Calculated properties

According to r2SCAN meta-GGA, InGaZnO₄ (IGZO) [R3m, no. 160] (-1% biaxial strain in the (0001) plane) has a calculated Eg (direct) of 1.724 eV. When unstrained InGaZnO4 (R-3m) is measured, the band gap is 3.27 eV (powder, optical gap). According to HSE06 hybrid DFT, the cadmium zinc tungsten oxide CdZn₃W₄O₁₆ [P2, no. 3] (+1% biaxial strain in the (100) plane) has a calculated Eg (direct) of 4.489 eV. According to mBEEF, HfFeCoGa [F-43m] has a calculated Eg (direct) of 0.309 eV. According to GGA-PBEsol, RaP₂O₆ [P3̄1m, no. 162] (on the lattice of RaAs2O6) has a calculated Eg (direct) of 3.629 eV. According to TM, Ca₄LaB₃O₁₀ [Cm, no. 8] (at 10 GPa) has a calculated Eg (direct) of 4.600 eV. According to HSE06 hybrid DFT, the calcium magnesium selenide CaMg₅Se₆ [C2/m, no. 12] (+0.5% biaxial strain in the (100) plane) has a calculated Eg (direct) of 3.296 eV. At the DD-RSH-CAM level, Al₂BP₃ [I4̄m2, no. 119] (+6.75% shear strain between [110] and [001]) shows a calculated Eg (direct) of 1.771 eV. According to HSE06 hybrid DFT, Pb₃GeO₆ [R3̄, no. 148] has a calculated Eg (direct) of 2.080 eV. According to HSE06 hybrid DFT, c-sodium tetraselenophosphate has a calculated Eg (direct) of 2.213 eV. At the r2SCAN meta-GGA level, Al2WO6 [P-31m] (-2.4% biaxial strain in the (0001) plane) shows a calculated Eg (direct) of 3.405 eV. At the HSE06 hybrid DFT level, the cesium lanthanum sulfide CsLaS₂ [R3̄m, no. 166] shows a calculated Eg (direct) of 3.577 eV. According to HSE06 hybrid DFT, the lutetium indium vanadium oxide LuInV₂O₈ [I4̄, no. 82] has a calculated Eg (direct) of 3.685 eV.